Computed values

| crystal | space group | case | functional | result | expt. |
|---|---|---|---|---|---|
| Mg<sub>3</sub>Sn | I4/mmm, #139 | - | PBE | formation enthalpy -0.12 eV atom⁻¹ | - |
| GaPSe3 | R-3 | - | HSE06+D3 | theoretical minimum direct band gap 2.53 eV; density 4.50 g/cm³; formation energy with respect to competing phases 44 meV atom⁻¹ | - |
| SnNbS<sub>2</sub> | R-3m, #166 | - | PBE | volume 21.6 A^3/atom | SnNbS2 (P63/mmc): volume = 20.78 Å³/atom (diffraction) |
| SrCa2Bi2 | P-3m1 | temperature: 300 | r2SCAN | highest principal lattice thermal conductivity (LTC) at 300 K from an r2SCAN phonon BTE calculation 2.36 W/(m·K); lattice thermal conductivity along the least conductive direction at 300 K (BTE, r2SCAN) 2.24 W/(m·K); κ<sub>ph</sub> anisotropy ratio (max/min, 300 K, r2SCAN-BTE) 1.05; average LTC at 300 K excluding isotope scattering, from r2SCAN Boltzmann transport calculations 2.29 W/(m·K); average phonon linewidth-to-frequency ratio at 300 K from the Boltzmann transport equation with r2SCAN 1.8 %; cutoff MFP giving half of the total lattice thermal conductivity at 300 K by the BTE with the r2SCAN meta-GGA 38.7 nm | - |
| LuZrO3Cl | P4/nmm | - | r2SCAN+rVV10 | static k value 22.1 | - |
| Cu<sub>3</sub>BO<sub>3</sub> | R32, #155 | - | HSE06 | magnetic moment per atom 0.00 μB per atom | - |
| La2SbBr2 | P-3m1 | - | r2SCAN+rVV10 | formation enthalpy -1.87 eV atom⁻¹ | - |
| Ca2VN3 | Cmc21 | - | r2SCAN+rVV10 | formation enthalpy -1.35 eV atom⁻¹ | - |
| PbGeS<sub>3</sub> | Pnma, #62 | - | r2SCAN | formation enthalpy -0.40 eV atom⁻¹ | - |
| AlICl<sub>4</sub> | C2, #5 | - | rev-vdW-DF2 | magnetic moment per atom 0.00 μB per atom | - |
| CeNF | R-3m, #166 | - | r2SCAN+rVV10 | magnetic moment per atom 0.00 μB per atom | - |
| RbNaNiF<sub>6</sub> | F-43m, #216 | - | r2SCAN+U | magnetic moment per atom 0.00 μB per atom | - |
| YAlCO | R-3m, #166 | - | r2SCAN+rVV10 | density 4.50 g/cm³; atomization energy per atom 6.54 eV atom⁻¹ | - |
| KTaOF<sub>4</sub> | Immm, #71 | - | r2SCAN | volume 18.7 A^3/atom | - |
| CaIrO3-type Al<sub>2</sub>O<sub>3</sub> | Cmcm, #63 | - | r2SCAN+rVV10 | magnetic moment per atom 0.00 μB per atom | - |
| Th<sub>3</sub>Si<sub>2</sub> | P4/mbm, #127 | - | r2SCAN, fully quasi-harmonic | mean linear thermal expansion coefficient at 300 K within the full quasi-harmonic approximation (r2SCAN) 8.3 ppm/°C | - |
| Pd<sub>3</sub>Si | R-3c, #167 | - | r2SCAN | volume 14.4 A^3/atom | - |
| β-Pb<sub>3</sub>(PO<sub>4</sub>)<sub>2</sub> | R-3m, #166 | - | HSE06 | theoretical E<sub>g</sub> 4.59 eV | - |
| Al₂GaInSb₄ | R3m, No. 160 | - | r2SCAN+rVV10 with independent particles and r2SCAN+rVV10's gap, where absorption reaches 1 per μm | optical absorption edge taken at α = 1 μm⁻¹ 1.08 eV | - |
| Na<sub>2</sub>LiBr<sub>3</sub> | P-3m1, #164 | - | r2SCAN, quasi-harmonic to first order | direction-averaged linear expansion coefficient α<sub>L</sub>(300 K) computed with the r2SCAN functional 47.6 ppm/°C; r2SCAN Grüneisen parameter γ at 300 K 2.01 | - |
| Bi<sub>2</sub>In<sub>2</sub>TeSe<sub>5</sub> | R3m, #160 | - | HSE06+D3 | magnetic moment per atom 0.00 μB per atom | - |
| LiAu<sub>5</sub> | Cmmm, #65 | - | r2SCAN | magnetic moment per atom 0.00 μB per atom | - |
| KBrF<sub>2</sub> | R-3m, #166 | - | HSE06 | volume 24.7 A^3/atom | - |
| MgBrCl | P3m1 | - | r2SCAN+rVV10 | theoretical E<sub>g</sub> 5.36 eV | - |
| KMgI3 | P63/m | - | r2SCAN+rVV10 | formation enthalpy -1.37 eV atom⁻¹ | - |
| Bi<sub>2</sub>O<sub>2</sub>S | I4/mmm, #139 | - | r2SCAN+rVV10 | lowest optical phonon frequency ω<sub>opt</sub>(Γ) 35 cm⁻¹; maximum zone-center phonon frequency with LO-TO splitting 538 cm⁻¹; mean wavenumber of the polar vibrational modes 36 cm⁻¹ | - |
| BaAcPt<sub>2</sub>Sb<sub>2</sub> | P-3m1, #164 | - | PBEsol | volume 27.7 A^3/atom | - |
| Hg(SCN)2 | C2/m | - | r2SCAN+D4 | lowest optical phonon frequency ω<sub>opt</sub>(Γ) 30 cm⁻¹; maximum zone-center phonon frequency with LO-TO splitting 2170 cm⁻¹ | - |
| Zr<sub>3</sub>SiO<sub>8</sub> | I-42m, #121 | - | r2SCAN | magnetic moment per atom 0.00 μB per atom | - |
| MoO3 | P63/m | - | r2SCAN+rVV10 | formation enthalpy -2.04 eV atom⁻¹ | MoO3 (orthorhombic, Pnma): formation enthalpy = -745.17 kJ/mol (298.15 K, combustion calorimetry) |
| GaSbO4 | Cmmm | - | r2SCAN+rVV10 | magnetic moment per atom 0.00 μB per atom | - |
| NaLiZnS<sub>2</sub> | I-4m2, #119 | - | r2SCAN | magnetic moment per atom 0.00 μB per atom | - |